Sc3GaO6 (Cmc21)
functional: r2SCAN
ε<sub>elec</sub> from r2SCAN: 4.38

La<sub>2</sub>GeCl<sub>2</sub> (No. 166)
functional: r2SCAN+rVV10
D<sub>calc</sub>: 4.57 g/cm³
E<sub>hull</sub> (compound itself excluded from the hull): 18 meV/atom
cohesive energy (E<sub>coh</sub>): 5.03 eV atom⁻¹

TaCuAg2Te4 (P-42m)
functional: r2SCAN
net spin moment: 0.00 μB/atom

CaMnSe<sub>2</sub> (No. 115)
functional: r2SCAN
maximum magnetic moment on an individual atom: 4.30 μ_B
saturation magnetization: 0.00 T
energy advantage of parallel spin alignment over the best alternative arrangement: -61 meV per magnetic atom

TlAs (401) (No. 12)
functional: r2SCAN
specific surface energy: 0.18 J m⁻²

Ca3V2O8 (Cmce)
functional: HSE06
calculated smallest direct gap: 5.36 eV
D<sub>calc</sub>: 3.19 g/cm³
E<sub>hull</sub> (compound itself excluded from the hull): 29 meV/atom
lab value: Ca3V2O8 (II, trigonal, R3c): density = 3.172 g/cm³; Ca3V2O8 (R3c): optical gap = 3.55 eV (powder, UV-vis diffuse reflectance onset)

Ac5Pd2O12 (C2/m)
functional: r2SCAN
D<sub>calc</sub>: 8.07 g/cm³
E<sub>hull</sub> (compound itself excluded from the hull): 14 meV/atom
cohesive energy (E<sub>coh</sub>): 5.74 eV atom⁻¹

CuAlTe<sub>2</sub> (No. 122)
functional: HSE06
valence-band N<sub>v</sub>*K* at the HSE06 level: 1.1
HSE06 hole effective mass along the lightest direction: 0.45 m₀
HSE06 hole effective mass along the heaviest direction: 0.53 m₀
minimum vertical separation between the two highest valence bands near the VBM (HSE06): 0.01 eV
assured p-type complexity factor at the HSE06 level: 1.1
assured DOS mass m<sub>d</sub>* for holes from HSE06: 0.54 m₀

Sc<sub>2</sub>GeO<sub>5</sub> (No. 14)
functional: r2SCAN
heat of formation: -3.07 eV atom⁻¹

YAlSe<sub>3</sub> (No. 6)
functional: ensemble Monte Carlo (on r2SCAN's valleys corrected by HSE06)
remark: still rising where the simulation ends
peak drift velocity v<sub>p</sub> of electrons: 1.08 10⁷ cm/s

Pd<sub>2</sub>Te<sub>3</sub> (No. 166)
functional: rev-vdW-DF2
heat of formation: -0.32 eV atom⁻¹

Cu<sub>2</sub>BeSiTe<sub>4</sub> (No. 121)
functional: an independent-particle absorption spectrum (r2SCAN, shifted to HSE06's gap)
calculated blueshift of the optical absorption onset from the electronic band gap: 0.33 eV
birefringence at 589 nm: 0.448
refractive index at a wavelength of 589 nm: 3.24